Computed values

| Crystal | Space group | System | Theory | Result | experiment |
|---|---|---|---|---|---|
| Zn2Cl3Br | P3m1 | - | PBE+D3(BJ) | volume 22.3 Å³/atom | - |
| Sc2AgGeN4 | P-6m2 | - | GGA-PBEsol | volume 12.8 Å³/atom | - |
| W3Mo2 | Fmmm | +1% biaxial strain in the (001) plane | PET-OMat-S (machine-learned potential) | energy relative to the unstrained cell 4.668 meV/atom; mean in-plane stress, positive in tension 4.532 GPa | - |
| TaNbC2 | P-6 | -2.4% biaxial strain in the (0001) plane, other dimensions held | PET-MAD-S 1.6 (machine-learned potential) | energy relative to the unstrained cell 28.69 meV/atom; mean in-plane stress, positive in tension -16.40 GPa | - |
| Cr2Ga2GeO8 | C2/m | - | PBE+U | net moment 0.46 μB/atom | - |
| niobium zirconium carbide (Nb2ZrC) | P6_3/mmc | - | PET-OMat-S (machine-learned potential) | energy of formation -0.30 eV/atom | - |
| t-HfO2 | - | - | revPBE | volume 11.5 Å³/atom | HfO2 (P21/c): volume = 11.53 Å³/atom (diffraction) |
| Si3Ge5 | P-43m | ε_biax = -0.5% in the (001) plane | GGA-PBE | volume 22.4 Å³/atom | - |